Calculated properties

P_S (site 3 of 4) in trigonal Mo3 S4 Te4 W1 (space group #156) (1 in 16) was studied in r2SCAN+rVV10 (remark: doubtful), where its total spin magnetic moment of the cell equals 0.204 μB and its largest local magnetic moment (spin contribution) equals 0.030 μB.
Within MS2, the (110) tetragonal Al1 Ga1 Ir1 Ru1 surface (space group #99) (6.3 Å film) is found to have a D(E) averaged from about 0.2 eV below to about 0.2 eV above E_F of 0.770 states/eV per atom.
Cu2In2SSe3 (space group C2) was studied in DFT-PBE, where its average distance from Se to its 4 nearest neighbors equals 2.553 Å.
Within DFT-PBEsol, the (100) monoclinic Ge4 Mn1 Ta1 surface (space group #12) (12.2 Å film) is found to have a work function Φ of 4.53 eV.
Within HSE06@PBE, the (0001) corundum-type Ga2O3 surface (6.7 Å film) is found to have a calculated energy band gap of 4.85 eV. Experimentally, bulk Ga2O3 (α, corundum, R-3c) has a band gap of 5.1 eV.
The (010) surface of CsI3 (space group Pnma) (10.2 Å film) was studied in DFT-HSE06, where its calculated energy band gap equals 2.64 eV. In the lab, bulk CsI3 (Pnma) shows a band gap of 1.79 eV (single crystal).
B_Si in hexagonal Cu1 Ga2 N4 Si1 (space group #187) (1 in 4) was studied in DFT-PBEsol, where its substitution energy E_sub equals 3.02 eV.
Within DFT-r2SCAN, the (11-20) trigonal Au1 Ni1 Pd1 Sn1 surface (space group #156) (8.0 Å film) is found to have a work function Φ of 4.66 eV.
tetragonal In1 Sb1 (space group #123) was studied in DFT-r2SCAN, where its average volume per atom equals 27.2 Å^3/atom. When In1 Sb1 (F-43m) is measured, the volume is 34.12 Å³/atom (diffraction).
Within HSE06@PBE, the (010) orthorhombic ordered Sn0.25Si0.75 surface (space group #42) (14.5 Å film, hydrogen-capped) is found to have an EA of 3.65 eV.
Within DFT-PBE, the (100) surface of Ti2Mo2CN (space group Imm2) (4.2 Å film) is found to have a surface energy γ of 1.97 J/m2.
Al_Sn in monoclinic Hf1 S4 Sn1 (space group #12) (25% Al) was studied in PBE+D3(BJ), where its lattice parameter a equals 12.81 Å, its lattice parameter b equals 3.599 Å, its unit-cell parameter c equals 6.322 Å, its doped-site bond distance d_avg, averaged over the 6 nearest neighbours equals 2.454 Å and its per-atom volume change ΔV/V_0 equals -3.722 %.
Within PET-OMat-S (machine-learned potential), the (101) tetragonal BaFe2As2 surface (3.8 Å film) is found to have a surface energy γ of 0.82 J/m2.
MgSiO3 (space group C2/m) was studied in DFT-PBE, where its calculated energy band gap equals 4.50 eV. Measurements on MgSiO3 (enstatite, Pbca) find a band gap of 8.8 eV (300 K, normal-incidence specular reflectance).
rhombohedral Co2 Fe1 Ni4 (space group #166) was studied in EAM (force field), where its second-order elastic constant C44 equals 58.39 GPa.
Within DFT-PBE, the (10-10) wurtzite CdTe surface (space group #186) (3.9 Å film) is found to have an EA of 3.40 eV. Experiment gives CdTe (zinc blende, F-43m) an electron affinity of 4.28 eV (300 K).
The (100) surface of theta-Al2O3 (space group C2/m) (11.5 Å film) was studied in DFT-PBEsol, where its calculated smallest direct gap equals 4.514 eV. When bulk Al2O3 (R-3c) is measured, the band gap is 8.8 eV.
Within DFT (LDA), a nanosheet of brucite-type H2MnO2 (3 layers) (remark: not the ground state) is found to have a magnetic moment per atom of 1.00 Bohr magnetons per atom.
the (001) NaCl-type YbS surface (17.0 Å film) was studied in DFT-PBE, where its surface energy γ equals 0.54 J/m2.
trigonal Ag1 Cr2 K1 O8 Rb2 (space group #164) was studied in DFT-PBE, where its mass density equals 3.697 g/cm^3, its average nearest-neighbour interatomic distance equals 1.973 Å, its lattice parameter a equals 6.028 Å, its unit-cell parameter c equals 7.850 Å, its mean nearest-neighbour distance of K equals 3.030 Å and its mean nearest-neighbour distance of Rb equals 2.766 Å.
rhombohedral ordered Ga0.5Al0.5N (space group #160) was studied in HSE06@PBE, where its calculated smallest direct gap equals 3.802 eV.
The (110) surface of YCu (space group Pm-3m) (14.7 Å film) was studied in DFT-PBE, where its surface energy γ equals 1.06 J/m2.
Within DFT-PBEsol, a thin film exposing the (10-10) face of ordered Ta0.5Nb0.5N (about 10 Å thick, with P for the outermost N) is found to have a D(E) averaged from about 0.2 eV below to about 0.2 eV above E_F of 0.466 states/eV per atom.
the (100) orthorhombic Cs2 Cu1 Nb1 Se4 surface (space group #70) (4.3 Å film) was studied in DFT-PBEsol, where its work function Φ equals 3.55 eV.